First-principles data

[SCAN] KF in Fm-3m: bulk modulus = 37 GPa [experimental value: bulk modulus 34.2 GPa (4.2 K)]
[LC-ωPBE] CsCl-type cesium bromide in Pm-3m, cubic, using the r2SCAN-rVV10 relaxed structure: theoretical min. direct gap = 10.88 eV [experimental value: band gap 7.3 eV]
[HSE06+D3] chalcopyrite lithium indium telluride: theoretical band-gap energy = 2.47 eV [experimental value: band gap 1.46 eV (chalcopyrite)]
[HLE17] Sn3NaK3Se8 in P4/nbm, tetragonal, using the r2SCAN-rVV10 relaxed structure: theoretical min. direct gap = 1.79 eV
[HSE06+D3] InYBa2Te5 in Cmc21, orthorhombic: ΔHf = -1.56 eV per atom
[AM05] monteponite (cadmium oxide) (remark: without LO-TO splitting): highest Γ-point phonon frequency = 246 cm-1 [experimental value: highest zone-centre phonon 262 cm⁻¹ (rocksalt, infrared measurements)]
[r²SCAN+D3] scheelite-type strontium molybdate in I41/a, tetragonal (remark: the highest of several in any direction): LO(Γ) frequency = 921 cm-1
[LAK] InGdBa2Se5 in Cmc21, orthorhombic: ΔHf = -1.86 eV per atom
[rev-vdW-DF2] double perovskite barium magnesium tungstate: length of lattice vector a = 8.118 Å [experimental value: a = 8.112 Å (single crystal, 300 K, single-crystal X-ray diffraction)]
[r²SCANh] Nb2CAs MAX phase (remark: without LO-TO splitting): highest Γ-point phonon frequency = 609 cm-1
[DFT (r2SCAN)] La4310 (La4Ni3O10) in Cmce, orthorhombic: volume = 12.2 Å3/atom [experimental value: volume 12.16 Å³/atom (diffraction)]
[vdW-DF-cx] Sn4As3 in R-3m, rhombohedral: length of lattice vector a = 4.093 Å, c-axis lattice parameter = 36.000 Å [experimental value: a = 4.09, c = 36.06 Å (laitakarite type)]
[DFT (PBE)] lanthanum nickel carbide (LaNiC2) in Amm2, orthorhombic: volume = 14.0 Å3/atom
[CAM-B3LYP] tetragonal thallium monoselenide, using the r2SCAN-rVV10 relaxed structure: theoretical band-gap energy = 2.85 eV [experimental value: band gap 0.74 eV (298 K)]
[G0W0 and the Wannier-Mott model, for the lowest exciton, which may be dark or indirect] rhombohedral Sb2Te3 in R-3m, on the r2SCAN+rVV10 structure (remark: with the binding by the Wannier–Mott model): theoretical Eg^opt = 0.45 eV [experimental value: band gap 0.3 eV (tetradymite, 298 K)]
[PBE+D3, Reuss's bound, as under hydrostatic pressure] szomolnokite (FeSO4·H2O) (remark: D3 may have made this false): bulk modulus = 47 GPa [experimental value: bulk modulus 45 GPa (high-pressure diffraction)]
[r²SCAN+D4] BaMn2As2 in I4/mmm (remark: in its own antiferromagnetic order): magnetic moment per atom = 0.00 μ_B/atom
[DFT-LDA] MoNa3O4Cl in P4/nmm, tetragonal: length of lattice vector a = 7.313 Å, c-axis lattice parameter = 5.189 Å [experimental value: a = 7.494, c = 5.341 Å (296 K, diffraction)]
[revPBE] cubic rubidium calcium fluoride: bulk modulus = 41 GPa [experimental value: bulk modulus 50.33 GPa (cubic perovskite, 298 K, adiabatic, from single-crystal elastic constants, ultrasonic pulse)]
[B3LYP] GdScO3 in Pnma, on the r2SCAN structure: theoretical min. direct gap = 6.40 eV
[OFR2] dithallium tritelluride (Tl2Te3) in Cc, monoclinic: length of lattice vector a = 11.874 Å, b = 6.704 Å, c-axis lattice parameter = 10.191 Å, β angle = 122.08 degrees
[hybrid DFT (HSE06)] spinel CdEr2S4: volume = 24.9 Å3/atom [experimental value: volume 24.42 Å³/atom (diffraction)]
[BLYP] Heusler AlTaNi2: length of lattice vector a = 6.054 Å [experimental value: a = 5.949 Å (Cu2MnAl type)]
[LAK] Rh2VSn in I4/mmm (remark: in its own antiferromagnetic order): magnetic moment per atom = 0.00 μ_B/atom
[HSE06+D3] spinel trinickel tetrasulfide (remark: D3 may have made this false): volume = 15.5 Å3/atom [experimental value: volume 15.10 Å³/atom (diffraction)]
[HSE06+D3] scheelite-type BaMoO4 in I41/a: theoretical min. direct gap = 5.74 eV [experimental value: optical gap 4.5 eV (scheelite, powder, ball-milled 5 h at 500 rpm, crystallite size 24 nm, UV-Vis absorption)]
[DFT (PBE)] cuprous chromite (CuCrO2) in R-3m, rhombohedral: Cr spin magnetic moment ms = 2.33 μB [experimental value: ordered moment 2.8 μB (for Cr, give or take 0.2, the largest moment of an elliptical helix, at 5 K, by neutron diffraction, on a single crystal)]
[DFT (r2SCAN)] diamond (carbon) (remark: without LO-TO splitting): highest Γ-point phonon frequency = 1324 cm-1 [experimental value: highest zone-centre phonon 1332 cm⁻¹ (diamond, single crystal, T2g, Raman)]
[vdW-DF-cx] NaSmP2S6 in P21/c: length of lattice vector a = 11.514 Å, b = 7.299 Å, c-axis lattice parameter = 10.990 Å, β angle = 111.52 degrees
[vdW-DF3-opt2] KSi2P3 in C2/c: ΔHf = -0.38 eV per atom
[r²SCAN0] Pd2Ga in Pnma: ΔHf = -0.81 eV per atom [experimental value: formation enthalpy -193 kJ/mol (give or take 0.021, by high-temperature direct synthesis calorimetry)]
[r²SCAN+rVV10] skutterudite Os4EuSb12: longitudinal velocity of sound = 4.39 km s⁻¹, transverse speed of sound = 2.41 km s⁻¹, TD = 276 K [experimental value: Debye temperature 304 K (filled skutterudite, single crystal, calorimetric, fitted together with an Einstein mode)]